DFT results

formula & space group & method & result & measured \\
\hline
MgCu2-type ScNi$_2$ & - & r2SCANh & spin magnetic moment of Sc 0.17 μB; spin magnetic moment of Ni 0.15 μB & - \\
Sc$_2$Al & P6$_3$/mmc, hexagonal & HSE06 & spin magnetic moment of Sc 0.28 μB & - \\
hexagonal Sc$_3$In & P6$_3$/mmc, hexagonal & BLYP & spin magnetic moment of Sc 0.30 μB & ordered moment 0.066 μB (for Sc, magnetisation) \\
Sc2Co & I4/mcm & AM05 & spin magnetic moment of Sc 0.00 μB; spin magnetic moment of Co 0.00 μB & - \\